Task: estimate the DFT-LDA result for the (10-10) surface of NiAs-type SnCu (14.6 Å thin film).
Answer: work function 4.4 eV

Q: What does GGA-PBEsol give for a (001)-oriented film of platinum diarsenide (around 11 angstroms thick, outermost arsenic swapped out for bismuth)?
A: The work function is 3.8 eV.

Q: What does GGA-PBE give for the (110) surface of cubic PbLi2Sn (Fm-3m) (7.4 Å thin film)?
A: The work function is 3.9 eV.

Q: What does GGA-PBE give for the (101) surface of tetragonal Ba122 (I4/mmm) (11.4 Å thin film) (remark: doubtful)?
A: The work function is 4.1 eV.
Measurements on BaFe2As2 (122-type iron arsenide, I4/mmm) find a work function of 1.8 eV ((001) face, photoemission spectroscopy).

Task: estimate the GGA-PBE result for a sheet of SrZrTe6 (Amm2) (2 layers) (remark: doubtful).
Answer: work function 3.6 eV

Task: estimate the GGA-PBEsol result for a (0001) film of HfSn2 (about 13 Å thick, with Si for the outermost Sn).
Answer: work function 3.7 eV

Q: What does GGA-PBEsol give for the (110) surface of fcc Ca (Fm-3m) (7.8 Å film)?
A: The work function is 2.5 eV.
Experiment gives Ca (Fm-3m) a work function of 2.87 eV (photoelectric).

Task: estimate the GGA-PBE result for a (110) film of RhPd (about 8 Å thick ({100} on the underlying cubic axes), with Fe for the outermost Pd).
Answer: work function 4.8 eV